First-principles data

## tetragonal Rh-Co-Pt compound RhCo2Pt3 (space group P4/mmm), under uniaxial strain of -0.5% in the [100] direction
PBE results
volume: 13.9 Å³ per atom

## L12 TaCo3 (space group Pm-3m)
PET-OMat-S (machine-learned potential) results
volume: 12.0 Å³ per atom
lab value: volume = 12.36 Å³/atom (diffraction)

## dhcp Al
rSCAN results
volume: 16.0 Å³ per atom
lab value: Al (Fm-3m): volume = 16.41 Å³/atom (diffraction)

## monoclinic hafnium platinum sulfide HfPtS4 (space group C2/m)
PBE+D3(BJ) results
volume: 20.1 Å³ per atom

## MnP-type FeAs, -0.75% (100) biaxial strain
PBEsol results
volume: 12.8 Å³ per atom
lab value: unstrained FeAs (Pnma): volume = 13.81 Å³/atom (diffraction)

## orthorhombic lithium palladium oxide Li2PdO2 (space group Immm)
PET-OMat-S (machine-learned potential) results
volume: 10.6 Å³ per atom
lab value: volume = 10.41 Å³/atom (diffraction)

## tetragonal Fe-Ni compound Fe2Ni (space group I4/mmm), under 3 GPa pressure
PET-OMat-S (machine-learned potential) results
volume: 11.2 Å³ per atom

## orthorhombic Ca-Sn compound CaSn (space group Cmcm)
WC results
volume: 29.6 Å³ per atom

## ZnGeN2 (space group P21/c), +0.75% biaxial strain in the (001) plane
PBEsol results
volume: 12.1 Å³ per atom
lab value: unstrained ZnGeN2 (Pna21): volume = 11.40 Å³/atom (diffraction)

## GaY2BN4 (space group P3m1)
PET-OMat-S (machine-learned potential) results
volume: 14.1 Å³ per atom

## orthorhombic silver lithium sulfide AgLiS (space group Cmcm), +1% (010) biaxial strain
LDA results
volume: 17.3 Å³ per atom

## cubic Ti-Nb-Li compound TiNb3Li4 (space group Im-3m)
PBE results
volume: 15.4 Å³ per atom

## orthorhombic SiO2 (space group Cmce)
BKS (force field) results
volume: 17.5 Å³ per atom
lab value: SiO2 (P3121): volume = 12.58 Å³/atom (diffraction)

## InFeNP (space group Pmm2), -3% biaxial strain in the (001) plane
PET-OMAD-S (machine-learned potential) results
volume: 15.2 Å³ per atom

## rutile SnO2, +0.75% (110) biaxial strain
PET-MAD-S 1.6+D3(BJ) (machine-learned potential) results
volume: 12.1 Å³ per atom
lab value: unstrained SnO2 (P42/mnm): volume = 11.92 Å³/atom (diffraction)

## monoclinic scandium aluminum oxide ScAlO3 (space group C2/m), under uniaxial strain of -2% in the [010] direction
PBE results
volume: 10.5 Å³ per atom
lab value: unstrained ScAlO3 (Pnma): volume = 9.30 Å³/atom (293 K, diffraction)

## InGa5P5As (space group P3m1)
revPBE results
volume: 23.0 Å³ per atom

## orthorhombic titanium tantalum vanadium silicide Ti2TaVSi4 (space group Pmmm), under uniaxial strain of +1.5% in the [010] direction
PBEsol results
volume: 14.2 Å³ per atom

## tetragonal Fe-Co-Pd-Ni compound Fe5Co2PdNi2 (space group P4/mmm), under 6 GPa pressure
PBE results
volume: 11.6 Å³ per atom

## YIn2N3 (space group Immm)
PBEsol results
volume: 13.2 Å³ per atom

## monoclinic PdPt3GeSi3 (space group Pm), -1.5% (100) biaxial strain
PBEsol results
volume: 14.9 Å³ per atom

## tetragonal barium indium silicide BaIn4Si3 (space group P4/mmm), under uniaxial strain of +2.4% in the [100] direction
PBE results
volume: 26.5 Å³ per atom

## monoclinic ruthenium cobalt nickel silicide RuCo2NiSi8 (space group Cm), under uniaxial strain of +2% in the [001] direction
GFN1-xTB (tight binding) results
volume: 14.8 Å³ per atom

## orthorhombic ordered In0.5Ga0.5S (space group I222)
PET-OMAD-S (machine-learned potential) results
volume: 22.0 Å³ per atom